Formula  Method  Average volume per atom [Å³ per atom]  observed
gamma-silver iodide  PBE  36  volume = 34.31 Å³/atom (diffraction)